Hf₄GeC₂P (P6̄m2, No. 187), B_C, 1-in-8 replacement
functional: HSE
substitution energy: 0.8 eV

Ti₄W₄C₅ (R3m, No. 160), Zr_Ti (3-fold site), 1-in-8 replacement
functional: r2SCAN+SOC
substitution energy: 0.4 eV

InBiS (C2/m, No. 12), nanosheet, layer number N = 1
functional: r2SCAN+D3(BJ)
ionization energy: 4.9 eV

C14 Mg₂Er
functional: GGA-PBEsol
volume: 26 Å³/atom
measured: volume = 25.20 Å³/atom (diffraction)

V₂Ir₃Zn (P4/mmm, No. 123), (101) slab, film thickness 10.7 Å
functional: optB88-vdW
density of states within about 0.2 eV of the Fermi level: 0.843 states/eV per atom

Sc₄As₂SeS (P2/m, No. 10), Br_S, 1-in-4 replacement
functional: HISS
density of states within about 0.4 eV of the Fermi level: 0.332 states/eV per atom

PtAgCu₂ (I4/mmm, No. 139), (100) slab, film thickness 6.0 Å
functional: GGA-PBEsol
work function: 5.0 eV

Cu2Ru3O8 (C2/m), (100) surface, 4.7 Å film
functional: r²SCAN
remark: doubtful
surface energy: 0.4 J/m2